Simulation summary

When KEuSiS4 (space group P21) is calculated with PBE+D3, the a-axis length is 6.478 Å, the unit cell dimension b is 6.488 Å, the unit cell dimension c is 8.579 Å and the unit cell parameter beta is 108.39 °.
When K2ReH9 (space group P-62m) is calculated with GGA-PBE, the a-axis length is 9.614 Å and the unit cell dimension c is 5.611 Å. In the lab, it shows a = 9.599, c = 5.549 Å (diffraction).
When InSb₂Se₄Br (space group C2/m, No. 12) is calculated with RPBE (remark: it relaxed far from the starting structure), the a-axis length is 25.998 Å, the unit cell dimension b is 4.101 Å, the unit cell dimension c is 17.911 Å and the unit cell parameter beta is 135.34 °. In the lab, it shows a = 20.772, b = 4.002, c = 11.939 Å (293 K, X-ray diffraction, on the paper's own axes).
We ran RPBE on CeRhIn₅ (space group P4/mmm, No. 123) and found that its a-axis length is 4.766 Å and its unit cell dimension c is 7.659 Å. Measurements on it find a = 4.656, c = 7.542 Å (single crystal, single-crystal diffraction).
We ran r²SCAN on rock salt RbI (space group Fm3̄m, No. 225) and found that its a-axis length is 7.404 Å. When it is measured, a = 7.31 Å (rock salt, X-ray diffraction).
We ran rVV10 on pyrite-type MnTe₂ and found that its a-axis length is 6.748 Å. In experiments on it, a = 6.95 Å (C2 (pyrite type), diffraction).
When Ca₂N (space group R3̄m, No. 166) is calculated with optB88-vdW, the a-axis length is 3.575 Å and the unit cell dimension c is 18.961 Å. As measured, it has a = 3.627, c = 18.972 Å (298 K, diffraction).
When NaLuS₂ (space group R3̄m, No. 166) is calculated with HSE, the a-axis length is 3.910 Å and the unit cell dimension c is 19.990 Å. In the lab, NaLuS2 (R-3m) shows a = 3.885, c = 19.87 Å (α-NaFeO2 type, X-ray diffraction).